Task: estimate the PET-OMat-S (machine-learned potential) result for Fe3Co4Ni2Ga3 [P-3m1].
Answer: modulus of rigidity (Hill average) 45.07 GPa, aggregate Young's modulus Y (VRH) 124.6 GPa, elastic stiffness constant C11 298.9 GPa, elastic stiffness constant C12 132.6 GPa, elastic stiffness constant C13 96.05 GPa and elastic stiffness constant C33 335.6 GPa

Task: estimate the PBEsol result for InAlO3 [R32].
Answer: modulus of rigidity (Hill average) 90.13 GPa, aggregate Young's modulus Y (VRH) 235.2 GPa, elastic stiffness constant C11 355.2 GPa, elastic stiffness constant C12 169.8 GPa and elastic stiffness constant C13 121.2 GPa

Q: What does EAM (force field) give for TiCu [C2/m] (remark: doubtful: it relaxed to a cell whose proportions differ from the given one's by over 8%)?
A: The modulus of rigidity (Hill average) is 31.13 GPa, the aggregate Young's modulus Y (VRH) is 84.97 GPa, the Hill-averaged Poisson ratio is 0.365, the isotropic aggregate VP is 4.914 km s⁻¹, the polycrystalline transverse sound velocity is 2.267 km s⁻¹ and the ΘD (elastic) is 306.5 K.
Experiment gives Cu0.5Ti0.5 (alloy, amorphous) a Debye temperature of 326 K (calorimetric, melt-spun ribbon, from low-temperature T^3 term, pulse calorimetry). Experiment gives TiCu (amorphous) a Young's modulus of 96.7 GPa (293 K) and a Poisson's ratio of 0.36 (293 K).

Task: estimate the PET-OMat-S (machine-learned potential) result for Mn2Ir3Ni3 [P4mm].
Answer: modulus of rigidity (Hill average) 121.6 GPa, aggregate Young's modulus Y (VRH) 302.2 GPa, elastic stiffness constant C11 318.5 GPa, elastic stiffness constant C12 134.9 GPa, elastic stiffness constant C13 145.9 GPa and elastic stiffness constant C33 272.6 GPa

Task: estimate the PBE result for B4 MgSe.
Answer: modulus of rigidity (Hill average) 15.86 GPa, aggregate Young's modulus Y (VRH) 42.61 GPa, elastic stiffness constant C11 68.41 GPa, elastic stiffness constant C12 37.54 GPa and elastic stiffness constant C13 31.85 GPa

Q: What does SevenNet-l3i5 (machine-learned potential) give for PbFCl-type BaFCl?
A: The modulus of rigidity (Hill average) is 15.68 GPa, the aggregate Young's modulus Y (VRH) is 41.31 GPa, the elastic stiffness constant C11 is 64.39 GPa, the elastic stiffness constant C12 is 19.54 GPa, the elastic stiffness constant C13 is 30.03 GPa and the elastic stiffness constant C33 is 51.66 GPa.
As measured, it has a C11 of 71.9 GPa (sound velocities), a C12 of 28.2 GPa (sound velocities), a C13 of 31.9 GPa (sound velocities) and a C33 of 65.6 GPa (sound velocities).

Task: estimate the PET-OMat-S (machine-learned potential) result for Y2Ni8GaAl [Cmmm].
Answer: modulus of rigidity (Hill average) 68.07 GPa and aggregate Young's modulus Y (VRH) 175.8 GPa

Q: What does MACE-MPA-0 (machine-learned potential) give for HfSnSi2O8 [Immm]?
A: The modulus of rigidity (Hill average) is 128.1 GPa, the aggregate Young's modulus Y (VRH) is 323.2 GPa, the Hill-averaged Poisson ratio is 0.262, the isotropic aggregate VP is 7.800 km s⁻¹, the polycrystalline transverse sound velocity is 4.431 km s⁻¹ and the ΘD (elastic) is 676.0 K.